Calculated properties

formula  space group  observed  theory  remark  magnetization M [μB per atom]
Pb2B2O5  P21/c  -  r²SCAN+rVV10  -  0.00
Li2ZnS2  P3m1  -  r²SCAN+rVV10  -  0.00
AgGaSiO4  R3c  -  DFT-r2SCAN  -  0.00
scandium zirconium nitride Sc7ZrN8  Fm-3m  -  DFT-r2SCAN  -  0.00
Ge2Te3  C2  -  r²SCAN+D4  -  0.00
Ti4CO  Imma  -  DFT-r2SCAN  the magnetic order is undecided  0.13
scandium silver oxide Sc3AgO  Imma  -  DFT-r2SCAN  -  0.00
Rh2Pd3 intermetallic  R-3m  -  DFT-PBEsol  -  0.00
shandite Ni3Pb2S2  -  -  DFT-r2SCAN  -  0.00
titanium tin oxide TiSn4O10  P-1  -  r²SCAN+rVV10  -  0.00
Co2FeSn  Pmn21  Co2FeSn (Fm-3m): saturation moment per atom = 1.295 μB (film, 5 K, magnetometry)  DFT-r2SCAN  -  0.00
DyPt4In4  P63/mmc  -  DFT-r2SCAN  4f moments left out  0.00
magnesium mercury oxide Mg3HgO4  Cm  -  DFT-HSE06  -  0.00
indium aluminum nitride InAlN2  Pna21  -  r²SCANh  -  0.00
Cr2P4O13  P21/c  -  r²SCAN+U  the magnetic order is undecided  0.32
Pd2AuHg intermetallic  Fm-3m  -  DFT-r2SCAN  -  0.00
magnesium titanium oxide MgTi4O8  F-43m  -  DFT-PBEsol  -  0.00
langasite-type Ca3Al3NbSi2O14  -  -  DFT-HSE06  -  0.00
Sr3Pd3Sn intermetallic  Cmcm  -  r²SCAN+rVV10  -  0.00
Pd7Se2  P21/c  -  DFT-r2SCAN  -  0.00
terbium manganese germanide TbMn6Ge6  P6/mmm  -  DFT-r2SCAN  4f moments left out  0.00
Ta6W5Os intermetallic  Immm  -  r²SCAN+rVV10  -  0.00
In2Se2S  P61  -  DFT-r2SCAN  -  0.00
LaCu2Ga2 intermetallic  P4/nmm  -  DFT-r2SCAN  -  0.00